Computed values

compound, symmetry, case, theory, remark, result, measured
orthorhombic calcium germanide (CaGe), "Cmcm, no. 63", -, r2SCAN, -, bulk modulus 52 GPa, -
hexagonal La-Al compound LaAl5, "P6/mmm, no. 191", -, r2SCAN+rVV10, -, energy of formation -0.3 eV per atom, -
orthorhombic tungsten molybdenum manganese boride (W2MoMn3B4), "Amm2, no. 38", (113) face, r2SCAN, -, surface energy 3.0 J/m², -
(01-12)-oriented rhombohedral Sr-Ni-Rh compound Sr2NiRh3 surface, "R-3m, no. 166", -, r2SCAN, -, adsorption energy of whole H2O in r2SCAN -0.94 eV, -
(112)-oriented orthorhombic Ca-Mg-Pd compound CaMgPd surface, "Pnma, no. 62", -, r2SCAN+rVV10, -, work function 3.4 eV, -
orthorhombic magnesium mercury selenide (Mg2HgSe3), "Cmc21, no. 36", -, HSE06, -, calculated least direct gap 2.34 eV; calculated band gap with spin-orbit coupling 2.22 eV, -
Pd8Ga2Te, P4/mmm, (113) surface, r2SCAN, -, surface energy 1.1 J/m², -
orthorhombic Na-In-Sn compound NaInSn2, "P212121, no. 19", -, HSE06, -, calculated least direct gap 0.83 eV; calculated band gap with spin-orbit coupling 0.46 eV, -
orthorhombic terbium niobium nitride (TbNb2N4), "Cmcm, no. 63", -, r2SCAN, -, density 8.08 g/cm³; energy above competing phases -98 meV/atom; states at Fermi level 0.17 per eV per atom, -
trigonal Bi3O18ScSi6, "P3, no. 143", -, r2SCANh, -, energy of formation -2.6 eV per atom, -
(100)-oriented B1 indium monoarsenide surface, -, -, r2SCAN, -, work function 4.7 eV, "InAs (zincblende, F-43m): work function 4.55 eV"
tetragonal Sc-Ti-Co compound ScTi2Co3, "P4/mmm, no. 123", -, r2SCAN+rVV10, -, energy of formation -0.4 eV per atom, -
Sr2CuTeO6, I4/m, "(110) surface, against: InP", "HSE06, as a correction to r2SCAN+rVV10", about 1.0 eV more on a face of like energy, ionisation energy by HSE06 5.20 eV; electron affinity by HSE06 2.08 eV, -
(001)-oriented scheelite-type barium tungsten oxide surface, "I41/a, no. 88", -, "band alignment (HSE06, as a correction to r2SCAN)", -, barrier for electrons from InP by HSE06 2.51 eV; barrier for holes from InP by HSE06 2.55 eV; limiting barrier from InP by HSE06 at the most stable face 2.51 eV, -
tetragonal rubidium lithium zinc oxide (RbLiZn2O3), "P42/mnm, no. 136", (100) face, r2SCAN+rVV10, -, ionization potential 4.3 eV, -
(001)-oriented tetragonal Li-Pd-In compound LiPdIn4 surface, "I4/mcm, no. 140", -, r2SCAN+rVV10, -, work function 3.2 eV, -
eulytite-type bismuth orthogermanate, -, -, r2SCAN, -, volume 15 Å³ per atom, volume 15.22 Å³/atom (diffraction)
monoclinic scandium vanadium oxide (Sc2V2O7), "C2/m, no. 12", -, r2SCAN+U, -, shear modulus 54 GPa; Young's modulus 146 GPa, -
trigonal manganese cobalt germanide (Mn6Co5Ge), "P3m1, no. 156", -, r2SCAN, -, energy of formation -0.2 eV per atom, -
tetragonal ytterbium tetraboride, "P4/mbm, no. 127", -, r2SCAN+rVV10, the magnetic order is undecided, net moment 0.0 μB per atom, -
(131)-oriented orthorhombic Y-Zn compound Y2Zn3 surface, "Cmcm, no. 63", -, r2SCAN, -, work function 3.5 eV, -
Fe2Pd, Fd-3m, "double counting: fixed, kelvin: 600", r2SCAN+DMFT at 600 K with a fixed double counting, -, "magnetic ions' share of the states at the poorer edge of the gap by DMFT, taken as 0 if there is no gap or a wide band sets it 0.00 %", -
monoclinic copper vanadium oxide (CuVO3), "C2/c, no. 15", -, HSE06, -, calculated band gap 2.1 eV, -
(001)-oriented spinel AlO4V2 surface, "Fd-3m, no. 227", -, r2SCAN, -, work function 4.1 eV, -
(110)-oriented cubic Ta-Mn-Os compound Ta2MnOs surface, "Fm-3m, no. 225", -, the study of adsorption in HSE06 (starting from r2SCAN's structures), -, adsorption energy of H by HSE06 -1.077 eV, -
trigonal Ba-Mg-Bi compound BaMg2Bi2, "P-3m1, no. 164", temperature: 300, r2SCAN, -, lattice thermal conductivity in its best direction at 300 K by the Boltzmann equation in r2SCAN 6.75 W/(m K); mean lattice thermal conductivity with one isotope of each element at 300 K by the Boltzmann equation in r2SCAN 6.63 W/(m K); share of the heat-carrying phonons' scattering that is by four-phonon collisions at 300 K by the Boltzmann equation in r2SCAN 20.1 %; free path beyond which half of the heat is carried at 300 K by the Boltzmann equation in r2SCAN 42.0 nm; lattice thermal conductivity along a at 300 K by the Boltzmann equation in r2SCAN 6.75 W/(m K); lattice thermal conductivity along b at 300 K by the Boltzmann equation in r2SCAN 6.75 W/(m K), -
orthorhombic magnesium tin selenide (Mg2SnSe4), "Pnma, no. 62", -, HSE06, -, calculated least direct gap 2.36 eV, -
rhombohedral dithallium trioxide, "R-3c, no. 167", -, r2SCAN, -, bulk modulus 130 GPa, "Tl2O3 (cubic bixbyite-type, Ia-3): bulk modulus 156 GPa (300 K, high-pressure angle-dispersive powder XRD)"
tetragonal scandium silver aluminum silicide (Sc4AgAlSi4), "P4/m, no. 83", (120) face, r2SCAN, -, work function 3.6 eV, -
trigonal InS3Si, "P-31m, no. 162", "neutral sulfur vacancy, under sulfur-rich conditions", r2SCAN+rVV10, -, defect formation energy 2.8 eV, -
monoclinic barium magnesium manganese fluoride (Ba2Mg2MnF10), "C2/m, no. 12", -, r2SCAN+U, -, volume 14 Å³ per atom, -
monoclinic Ag2Al2S3Te, "C2, no. 5", -, r2SCAN, -, volume 23 Å³ per atom, -